Computed values

compound & space group & case & functional & remark & result & experiment \\
\hline
SnPb$_{3}$TeSe$_{3}$ & Cm, #8 & Bi$_\text{Te}$, substituted fraction x = 1/4 & r2SCAN & doubtful: it includes the strain energy of another functional's geometry & substitution energy 1.17 eV & - \\
ordered WSe$_{1.5}$Te$_{0.5}$ & Pmn2$_{1}$, #31 & sheet, 1L & r2SCAN & - & electron effective mass 0.49 m_0 & - \\
rhombohedral barium titanium oxide & - & Rb$_\text{Ba}$, doped at 1 in 7, biaxially strained by -1.6% in the (0001) plane & PBE & - & substitution energy 4.52 eV & - \\
TaRuSb & F-43m & Ir substituting for Ru, 1 in 8 & r2SCAN & doubtful & substitution energy 0.35 eV & - \\
CaLiAs & P$\bar{6}$2m, #189 & (10$\bar{1}$0)-oriented surface, film thickness 6.2 Å & PBE & - & γ$_{surf}$ 0.93 J m⁻² & - \\
TaAl$_{12}$ & - & (001) film, thickness ≈ 8 Å, Ti substituted for the outermost Al & PW91 & doubtful & electronic DOS in a window of about ±0.2 eV centered on the Fermi energy 1.130 states/eV per atom & - \\
NaYAsBr & R3m, #160 & (11$\bar{2}$0)-oriented surface, film thickness 16.5 Å & r2SCAN+rVV10 & doubtful: it includes the strain energy of another functional's geometry & γ$_{surf}$ 0.87 J m⁻² & - \\
ordered Hf$_{0.5}$Zr$_{0.5}$Se$_{2}$ & C2/m, #12 & sheet, 1L & WC & - & electron affinity (EA) 5.18 eV & - \\
lanthanum yttriate & P2/m, #10 & neutral V$_\text{La}$, 30-atom supercell & r2SCAN & - & total spin moment m$_{s}$ of the cell 1 Bohr magnetons; maximum site-projected spin moment 0.392 Bohr magnetons & - \\
BiSbSe$_{3}$ & - & sheet & PBE+D3(BJ) & - & E$_{vac}$ − E$_{VBM}$ 5.53 eV & - \\
GaAl2AsSb2 & P3m1 & (11-20) surface, 8.6 Å film & PBE & - & mean nearest-neighbour distance 2.572 angstrom; distance between the top and bottom atomic planes of the slab 7.279 angstrom; closest atom–atom distance 2.448 angstrom & - \\
LaAgHf$_{2}$O$_{6}$ & Pmn2$_{1}$, #31 & neutral V$_\text{Hf}$, 40 atoms per supercell, pure elements as reference & SevenNet-l3i5+D3(BJ) (machine-learned potential) & - & defect formation energy 13.22 eV & - \\
hexagonal gallium monosulfide & - & sheet, layer count 2 & PBE+D3(BJ) & - & mean nearest-neighbour distance 2.356 angstrom; z$_{max}$ − z$_{min}$ of the atomic positions 12.43 angstrom; avg. interlayer spacing 7.763 angstrom & - \\
orthorhombic germanium monoselenide & - & sheet, layer count 2 & PBEsol & - & E$_{vac}$ − E$_{VBM}$ 4.58 eV & GeSe (orthorhombic (GeS-type, Pnma)): ionisation energy = 5.47 eV (photoemission) \\
AlIn$_{2}$GaAs$_{4}$ & P$\bar{4}$2m, #111 & - & PBE+D3 & - & energy of mixing ΔE$_{mix}$ (reference states: In$_{3}$GaAs$_{4}$ and Al$_{3}$GaAs$_{4}$, both in space group P$\bar{4}$3m) 8.325 meV per atom & - \\
ordered InSe$_{0.5}$S$_{0.5}$ & R3m, #160 & sheet, layer count 3 & HSE06@PBE & doubtful & electron affinity (EA) 4.86 eV & - \\
ordered Mg$_{2}$Si$_{0.25}$Ge$_{0.75}$ & Pm$\bar{3}$m, #221 & In$_\text{Mg}$, substituted fraction x = 1/16 & PBE & - & calculated highest occupied to lowest unoccupied eigenvalue gap 0.000 eV & - \\
WZ aluminium arsenide & - & (11$\bar{2}$0)-oriented surface, film thickness 10.0 Å & PBEsol & - & electron affinity (EA) 3.98 eV & AlAs (zincblende, F-43m): electron affinity = 3.5 eV (298 K) \\
hcp Co & P63/mmc & (0001) surface, 10.1 Å film & r2SCAN & - & work function 5.00 eV & work function = 5.2 eV (single crystal, (0001) face, angle-resolved photoemission) \\
Al$_{4}$AsP$_{2}$Sb & Pmm2, #25 & - & PBE & - & atomic volume 23.6 Å³ per atom & - \\
WN & P63/mmc & In substituting for W (site 2 of 2), 1 in 16 & PW91 & doubtful: it includes the strain energy of another functional's geometry & substitution energy 2.34 eV & - \\
HgCdSTe & R3m, #160 & (11$\bar{2}$0)-oriented surface, film thickness 6.6 Å & revPBE & - & electron affinity (EA) 3.64 eV & - \\
Ga$_{3}$AsSb$_{2}$ & Imm2, #44 & (0 1 0)-oriented surface, film thickness 12.9 Å & MACE-MPA-0 (machine-learned potential) & - & γ$_{surf}$ 0.41 J m⁻² & - \\
cubic diamond (carbon) & - & (1 1 1)-oriented surface, H-capped slab of thickness 4.1 Å & r2SCAN & - & electron affinity (EA) 0.65 eV & - \\